When WIr2Cu (space group I4/mmm) is calculated with MACE-MPA-0 (machine-learned potential), the formation energy from the elements is -0.16 eV/atom.

When ZnPb3STe3 (space group Amm2) is calculated with optB86b-vdW (remark: doubtful: it includes the strain energy of another functional's geometry), the formation energy from the elements is -0.39 eV/atom.

We ran PBEsol on Sr4PN3 (space group Cm) and found that its formation energy from the elements is -0.66 eV/atom.

We ran vdW-DF-cx on Ba4GeS5 (space group I4) (remark: doubtful: it includes the strain energy of another functional's geometry) and found that its formation energy from the elements is -1.87 eV/atom.

When Sn4Si5Ge (space group Imm2) is calculated with LDA (remark: doubtful: it includes the strain energy of another functional's geometry), the formation energy from the elements is 0.14 eV/atom.

We ran TPSS on Al2NiFe (space group P4/mmm) (remark: doubtful: it includes the strain energy of another functional's geometry) and found that its formation energy from the elements is -0.53 eV/atom. As measured, AlFe0.5Ni0.5 (alloy, Pm-3m) has a formation enthalpy of -89 kJ/mol (high-temperature direct synthesis calorimetry).

When CrTi7 (space group Cmmm) is calculated with PBEsol, the formation energy from the elements is 0.03 eV/atom.

When HfRhPtGa (space group I-4m2) is calculated with PBEsol, the formation energy from the elements is -0.92 eV/atom.

When CoRh3 (space group Pm-3m) is calculated with r2SCAN, the formation energy from the elements is 0.01 eV/atom.

We ran r2SCAN on AlGa2B2P5 (space group R3m) and found that its formation energy from the elements is -0.30 eV/atom.

We ran PBEsol on ZnHg3CdSe5 (space group R3m) and found that its formation energy from the elements is -0.35 eV/atom.

When W2VTa (space group Imm2) is calculated with HSE06 (remark: doubtful: it includes the strain energy of another functional's geometry), the formation energy from the elements is -0.06 eV/atom.

When Ti2ZrC (space group P63/mmc) is calculated with OFR2, the formation energy from the elements is -0.54 eV/atom.

We ran BEEF-vdW on Sn3Zr2S4Se6 (space group P3m1) and found that its formation energy from the elements is -0.80 eV/atom.

We ran r2SCAN on Zn4Hg3CdS8 (space group P3m1) and found that its formation energy from the elements is -0.65 eV/atom.

When lithium zinc thiophosphate (space group I-4) is calculated with LDA, the formation energy from the elements is -0.76 eV/atom.